Computed values

Crystal; Symmetry; Case; Functional; Remark; Result; measured
orthorhombic ordered Cd0.5Zn0.5Se; Pmc2_1; neutral missing cadmium atom (VCd), supercell of 32 atoms; revPBE; doubtful: the moment doesn't fit the electron count, so bands are partly filled on this k-mesh; "net magnetic moment of the simulation cell (spin only) 1.246 μB; highest spin magnetic moment among all atomic sites 0.110 μB"; -
cubic BaPtP; P2_13; -; r2SCAN; -; average DOS within approximately ±0.4 eV of the Fermi level 0.377 states/eV per atom; -
tetragonal LaCu2Ge2; I4/mmm; -; PBE; -; average DOS within approximately ±0.4 eV of the Fermi level 0.283 states/eV per atom; -
tetragonal ordered CdTe0.5S0.5; P-4m2; -; HSE06@PBE; -; theoretical electronic band gap 1.27 eV; -
SiV2MoO10; P-4; sheet, 1 layer; PBE+D3(BJ); -; "mean nearest-neighbor separation 1.674 angstrom; thickness d from the bottommost to the topmost atom 6.083 angstrom; lattice parameter a 6.172 angstrom"; -
monoclinic MoSeTe; C2/m; isolated sheet, layer count 1; optB86b-vdW; -; VBM depth below vacuum 5.19 eV; -
SnSiO4; Cmmm; (010) surface, 15.9 Å film; r2SCAN; -; theoretical electronic band gap 2.22 eV; -
tetragonal Ba2Sr2HfZr3O12; P4mm; -; PBE; -; electron effective mass 0.49 m₀; -
orthorhombic Fe4Co6MnNi5; Fmmm; -; MEAM (force field); -; atomic volume 11.3 Å³ per atom; -
TaPtAl2; Pmc21; (010) surface, 5.7 Å film; PET-MAD-S 1.6 (machine-learned potential); -; surface energy per unit area 2.36 J/m²; -
orthorhombic ordered GeS0.5Se0.5; Pmc2_1; isolated sheet, 2-layer; LDA; -; theoretical minimum direct energy gap 1.178 eV; bulk GeS0.5Se0.5 (alloy, Pnma): smallest direct gap 1.38 eV (polarised absorption and photoreflectance)
tetragonal CoPtAl2; P4/mmm; manganese substitutional on cobalt (MnCo), 1-in-8 replacement; PBEsol; -; "average DOS within approximately ±0.4 eV of the Fermi level 0.436 states/eV per atom; degree of spin polarisation around E_F 9.51 %; net magnetic moment of the simulation cell (spin only) 4.252 μB; highest spin magnetic moment among all atomic sites 0.681 μB"; -
tetragonal niobium monoarsenide; I4_1md; -; PET-MAD-S 1.6 (machine-learned potential); -; enthalpy of formation -0.79 eV atom⁻¹; -
(100)-oriented orthorhombic TiCrO4 surface; Pmn2_1; slab thickness = 4.4 Å; PBEsol; -; highest spin magnetic moment among all atomic sites 2.046 μB; -
(010)-oriented monoclinic PtPdSi surface; C2/m; slab thickness = 7.9 Å; PBE; -; work function φ 5.02 eV; -
orthorhombic InGa2P3; Imm2; silicon substitutional on phosphorus (SiP) (next to 2 Ga and 2 In), -1% biaxial strain in the (001) plane (indexed on the ordered cell), 6.67% Si doping; WC; -; "theoretical widest gap in the density of states around E_F 1.016 eV; theoretical highest occupied to lowest unoccupied eigenvalue gap 0.000 eV"; -